Relaxed structures from a DFT study of Bi on Al's site in MgAl2O4 (Fd-3m)

They can include metastable forms and reference structures, such as a clean host or a free molecule. Learned potentials proposed many of the starting structures, and made any amorphous part.

A periodic cell (Al23BiMg12O48, charge -1, net moment 1 μB), relaxed in DD-RSH-CAM:
84
Lattice="-8.0847 -4.0424 4.0424 -4.0424 4.0424 8.0847 -4.0424 8.0847 -4.0424" pbc="T T T"
Al -6.078 8.083 -2.004
O -5.918 6.181 -1.93
Al -3.946 6.211 -1.902
O -3.8 4.359 -1.797
O -9.858 4.013 -0.171
Al -7.994 4.04 -0.092
O -6.021 7.952 -0.09
Al -2.019 2.019 -0.006
O -7.929 5.887 0.017
Al -6.063 6.062 -0.002
O -4.198 6.237 -0.019
O -3.923 1.901 0.113
O -6.107 4.171 0.086
Mg -11.208 4.875 0.917
Mg -7.089 1.021 1.011
Mg -7.11 9.09 1.007
O -7.915 4.067 1.771
O -8.325 7.766 1.799
O -3.937 0.107 1.907
O -2.153 1.907 1.911
Al -8.18 5.913 1.899
O -6.208 5.942 1.926
O -10.085 2.026 2.04
Al -4.042 2.019 2.019
Al -6.048 4.04 2.001
O -10.125 6.055 1.998
Al -10.013 0.114 2.112
O -5.931 2.132 2.128
O -4.146 3.931 2.132
O -8.148 -0.116 2.184
O -12.296 4.013 2.267
Mg -5.054 -1.025 3.045
Mg -9.003 3.206 3.122
Mg -5.051 7.075 3.067
O -8.418 5.628 3.707
O -10.332 7.763 3.798
O -8.218 -1.951 3.906
O -4.161 2.137 3.926
O -5.941 3.923 3.925
Al -10.227 5.912 3.944
O -9.939 -0.117 3.977
Al -8.084 -0.002 4.041
Al -6.064 2.02 4.045
Al -4.041 4.041 4.04
Bi -8.086 8.082 4.044
O -6.228 0.113 4.104
Al -12.218 4.04 4.132
O -7.95 1.948 4.174
O -10.354 4.068 4.21
O -12.109 5.885 4.197
O -7.75 10.536 4.373
Mg -11.114 1.021 5.035
Mg -7.102 5.055 5.022
Mg -11.119 9.09 5.014
O -8.021 0.113 5.896
O -3.926 4.157 5.94
O -10.2 5.943 5.918
Al -6.156 -0.118 5.969
O -6.162 1.863 5.963
O -12.039 4.171 6.019
Al -14.129 8.083 6.047
Al -8.08 2.02 6.06
Al -10.124 4.04 6.077
Al -12.127 6.062 6.062
O -12.215 7.952 6.105
O -9.997 2.132 6.194
O -8.2 3.924 6.183
O -14.054 6.181 6.206
O -5.964 6.218 6.161
Mg -9.079 -1.025 7.071
Mg -5.024 3.026 7.101
Mg -9.058 7.075 7.076
O -12.145 6.236 7.928
O -8.199 2.138 7.963
O -9.993 3.932 7.978
Al -10.106 2.019 8.083
Al -8.085 4.041 8.083
O -10.218 0.107 8.188
O -12.013 1.901 8.202
O -6.184 4.157 8.199
Al -14.028 6.211 8.178
O -13.927 4.358 8.324
O -10.214 1.907 9.972
Al -12.131 2.018 10.105

A periodic cell (Al23BiMg12O48, charge -2), relaxed in DD-RSH-CAM with forces of up to 0.22 eV/Å left:
84
Lattice="-8.0847 -4.0424 4.0424 -4.0424 4.0424 8.0847 -4.0424 8.0847 -4.0424" pbc="T T T"
Al -6.086 8.092 -1.986
O -5.915 6.204 -1.931
Al -3.928 6.266 -1.891
O -3.779 4.425 -1.795
O -9.784 4.062 -0.211
Al -7.947 4.042 -0.136
O -6.059 7.956 -0.053
Al -2.013 2.015 -0.014
O -7.903 5.883 -0.003
Al -6.061 6.064 0
O -4.219 6.244 0.001
O -3.918 1.906 0.105
O -6.064 4.171 0.052
Mg -11.239 4.777 0.886
Mg -7.093 1.035 1.01
Mg -7.148 9.086 1.061
O -7.871 4.021 1.701
O -8.344 7.701 1.796
O -3.941 0.113 1.907
O -2.163 1.914 1.913
Al -8.197 5.859 1.888
O -6.208 5.923 1.931
Al -4.04 2.021 2.021
Al -6.037 4.035 1.986
O -10.161 6.019 1.964
Al -10.008 0.157 2.117
O -10.046 2.066 2.078
O -5.918 2.128 2.129
O -4.14 3.93 2.134
O -8.142 -0.111 2.188
O -12.336 4.063 2.341
Mg -5.051 -1.035 3.052
Mg -5.101 7.083 3.107
Mg -8.969 3.308 3.156
O -8.503 5.352 3.622
O -10.329 7.701 3.781
O -8.216 -1.955 3.909
O -4.162 2.137 3.937
O -5.942 3.93 3.924
Al -10.237 5.859 3.928
O -9.937 -0.111 3.983
Al -8.082 0 4.043
Bi -8.079 8.093 4.045
O -6.228 0.111 4.102
Al -6.067 2.027 4.055
Al -4.049 4.042 4.051
O -7.949 1.956 4.176
Al -12.261 4.042 4.177
O -12.128 5.883 4.221
O -10.424 4.021 4.254
O -7.664 10.818 4.46
Mg -11.115 1.035 5.032
Mg -7.143 5.125 4.981
Mg -11.063 9.086 4.977
O -8.023 0.111 5.897
O -3.922 4.155 5.943
O -10.195 5.923 5.917
Al -6.157 -0.155 5.968
O -6.164 1.857 5.961
Al -14.111 8.092 6.039
Al -8.069 2.027 6.057
Al -10.139 4.035 6.088
O -12.073 4.171 6.061
Al -12.125 6.063 6.063
O -12.178 7.956 6.066
O -9.996 2.128 6.207
O -8.2 3.93 6.183
O -14.056 6.204 6.209
O -5.958 6.227 6.167
Mg -9.017 7.083 7.024
Mg -9.073 -1.035 7.074
Mg -4.98 2.961 7.144
O -12.124 6.244 7.905
O -8.188 2.136 7.963
O -9.991 3.93 7.985
Al -10.104 2.021 8.085
Al -8.074 4.042 8.075
O -10.217 0.113 8.184
O -12.019 1.906 8.207
O -6.182 4.155 8.202
Al -14.016 6.266 8.197
O -13.919 4.425 8.346
O -10.212 1.914 9.962
Al -12.138 2.015 10.112

A periodic cell (Al23BiMg12O48, charge -3, net moment 1 μB), relaxed in DD-RSH-CAM with forces of up to 0.25 eV/Å left:
84
Lattice="-8.0847 -4.0424 4.0424 -4.0424 4.0424 8.0847 -4.0424 8.0847 -4.0424" pbc="T T T"
Al -6.091 8.092 -1.97
O -5.916 6.217 -1.911
Al -3.913 6.27 -1.873
O -3.683 4.469 -1.706
Al -7.929 4.042 -0.154
O -9.774 4.061 -0.222
Al -2.008 2.01 -0.012
O -6.045 4.163 0.036
O -7.895 5.866 -0.024
Al -6.062 6.064 0
O -4.228 6.261 0.024
O -6.077 7.964 -0.037
O -3.917 1.91 0.095
Mg -11.248 4.74 0.877
Mg -7.111 1.032 1.005
Mg -7.179 9.056 1.137
O -7.861 4.024 1.691
O -8.439 7.658 1.703
O -3.946 0.117 1.908
O -2.162 1.915 1.917
Al -8.211 5.859 1.873
O -6.207 5.909 1.91
O -10.183 5.951 1.943
Al -4.04 2.021 2.021
Al -6.032 4.035 1.969
Al -9.979 0.196 2.146
O -10.026 2.133 2.099
O -5.918 2.128 2.126
O -4.134 3.925 2.134
O -8.121 -0.119 2.213
O -12.347 4.061 2.351
Mg -5.046 -1.032 3.071
Mg -5.178 7.114 3.139
Mg -8.96 3.345 3.164
O -8.51 5.357 3.615
O -10.421 7.659 3.686
O -8.213 -1.975 3.912
O -4.163 2.134 3.946
O -5.943 3.938 3.919
Al -10.251 5.859 3.914
O -9.912 -0.119 4.003
Al -8.083 0 4.043
Bi -8.086 8.076 4.037
O -6.253 0.119 4.082
Al -6.072 2.033 4.055
Al -4.051 4.043 4.053
O -7.953 1.975 4.172
Al -12.278 4.042 4.195
O -12.148 5.866 4.23
O -10.434 4.024 4.264
O -7.655 10.811 4.47
Mg -10.988 9.056 4.946
Mg -11.12 1.032 5.014
Mg -7.147 5.152 4.978
Al -6.185 -0.196 5.94
O -8.043 0.119 5.872
O -6.178 1.87 5.947
O -3.917 4.147 5.945
O -10.215 5.91 5.918
O -12.161 7.964 6.047
Al -14.094 8.092 6.034
Al -8.07 2.033 6.053
Al -10.156 4.035 6.093
O -12.089 4.163 6.079
Al -12.125 6.064 6.063
O -9.999 2.128 6.207
O -8.206 3.938 6.182
O -14.035 6.218 6.209
O -5.944 6.214 6.181
Mg -8.986 7.114 6.947
Mg -9.054 -1.032 7.079
Mg -4.975 2.933 7.149
O -12.101 6.261 7.897
O -8.179 2.134 7.961
O -9.991 3.926 7.991
Al -10.104 2.021 8.085
Al -8.072 4.043 8.074
O -10.216 0.117 8.178
O -12.03 1.91 8.208
O -6.179 4.147 8.208
Al -13.998 6.27 8.212
O -13.83 4.47 8.442
O -10.208 1.915 9.963
Al -12.137 2.01 10.117

A periodic cell (Al23BiMg12O48, charge -4), relaxed in DD-RSH-CAM with forces of up to 0.10 eV/Å left:
84
Lattice="-8.0847 -4.0424 4.0424 -4.0424 4.0424 8.0847 -4.0424 8.0847 -4.0424" pbc="T T T"
Al -6.105 8.102 -1.957
O -5.924 6.243 -1.893
Al -3.916 6.278 -1.862
O -3.615 4.522 -1.584
Al -7.919 4.045 -0.174
O -9.772 4.064 -0.236
O -7.893 5.85 -0.053
Al -2.01 2.007 -0.017
O -6.036 4.159 0.017
Al -6.072 6.07 -0.005
O -4.251 6.292 0.043
O -6.103 7.982 -0.026
O -3.921 1.915 0.082
Mg -11.258 4.713 0.868
Mg -7.139 1.029 0.992
Mg -7.214 9.03 1.214
O -8.514 7.622 1.584
O -7.861 4.03 1.679
O -3.959 0.128 1.904
O -2.169 1.92 1.915
Al -6.036 4.039 1.946
O -10.198 5.904 1.926
Al -8.221 5.863 1.853
O -6.218 5.902 1.887
Al -4.05 2.027 2.014
O -5.93 2.134 2.113
O -10.018 2.192 2.102
O -4.14 3.927 2.124
O -8.113 -0.125 2.225
Al -9.962 0.228 2.168
O -12.363 4.068 2.354
Mg -5.043 -1.017 3.095
Mg -8.962 3.38 3.165
Mg -5.27 7.15 3.158
O -8.524 5.377 3.603
O -10.5 7.62 3.609
O -8.211 -1.991 3.913
O -4.175 2.138 3.948
O -5.955 3.952 3.909
Al -10.273 5.855 3.903
O -9.891 -0.131 4.021
Al -8.089 0.003 4.036
Al -6.084 2.047 4.046
Al -4.062 4.048 4.048
O -6.286 0.14 4.054
Bi -8.109 8.091 4.059
O -7.966 1.998 4.163
Al -12.306 4.052 4.208
O -12.175 5.859 4.231
O -10.451 4.027 4.265
O -7.658 10.802 4.471
Mg -10.905 9.026 4.921
Mg -11.141 1.025 4.969
Mg -7.161 5.186 4.971
O -8.062 0.134 5.847
Al -6.211 -0.219 5.905
O -6.197 1.89 5.928
O -3.921 4.144 5.942
O -10.244 5.895 5.914
Al -8.081 2.044 6.044
O -12.154 7.973 6.026
Al -14.087 8.099 6.024
Al -10.181 4.035 6.091
O -12.115 4.161 6.091
Al -12.133 6.067 6.058
O -10.015 2.128 6.196
O -8.218 3.949 6.173
O -14.026 6.236 6.206
O -5.94 6.204 6.186
Mg -8.969 7.153 6.854
Mg -9.043 -1.018 7.078
Mg -4.981 2.911 7.148
O -12.092 6.28 7.884
O -8.175 2.132 7.954
O -10.002 3.923 7.988
Al -10.11 2.025 8.078
Al -8.079 4.046 8.066
O -10.223 0.126 8.17
O -12.045 1.917 8.206
O -6.185 4.145 8.207
Al -13.994 6.277 8.216
O -13.762 4.511 8.504
O -10.21 1.921 9.96
Al -12.142 2.007 10.116
